Computed values

formula & space group & case & measured & theory & remark & result \\
\hline
orthorhombic Cu2HgSnTe2Se2 & Fmm2 & - & - & MACE-MPA-0 (machine-learned potential) & - & bulk modulus B 44 GPa \\
SrBePH & P3m1 & on the lattice of CaBePH & - & DFT (PBEsol) & - & softest optical mode frequency at q = 0 (negative if unstable) 236.3 cm⁻¹ \\
tetragonal ZrSi2Ge & I4/mmm & keeping the ZrGa2Ge lattice & - & hybrid DFT (HSE06) & - & mean density of states in a window of roughly ±0.2 eV centred on EF 0.470 states/eV per atom; ⟨vF⟩ 6.165 10⁵ m/s \\
monoclinic Na2Ga2O2SSe & Pm & (001) biaxial strain, ε = +1% & - & DFT (r2SCAN) & - & elastic strain energy 1.148 meV per atom; ⟨σ∥⟩ (tension positive) 0.954 GPa \\
tetragonal MgNb2Ti & P4/mmm & - & - & hybrid DFT (HSE06) & - & computed band-gap energy 0.00 eV \\
ferroelectric LiNbO3 & R3c & -1% biaxial strain in the (0001) plane & unstrained LiNbO3 (R3c): volume 10.62 Å³/atom (300 K, diffraction) & DFT (PBEsol) & - & average volume per atom 10.4 Å3/atom \\
monoclinic ordered Ga0.25Al0.75P0.25As0.75 & Cm & (010) biaxial strain, ε = -1% & - & vdW-DF2 & - & computed band-gap energy 1.04 eV \\
ilmenite-type ZnSnO3 & R-3 & - & - & PET-MAD-S 1.6 (machine-learned potential) & without LO-TO splitting & ω_max(Γ) 632 cm⁻¹ \\
tetragonal HfCuGa2 & P4/mmm & keeping the TaCuGa2 lattice & - & DFT-LDA & - & mean density of states in a window of roughly ±0.2 eV centred on EF 0.296 states/eV per atom; ⟨vF⟩ 6.856 10⁵ m/s \\
BNbO4 & F-43m & - & - & MACE-MPA-0 (machine-learned potential) & - & bulk modulus B 122 GPa \\
orthorhombic ordered BiSBr0.5I0.5 & Pmm2 & - & - & r2SCAN+D3(BJ) & - & computed smallest valence-to-conduction band gap at the same k-point 1.690 eV \\
tetragonal DyRuAsO & P4/nmm & - & - & hybrid DFT (HSE06) & - & computed band-gap energy 0.00 eV \\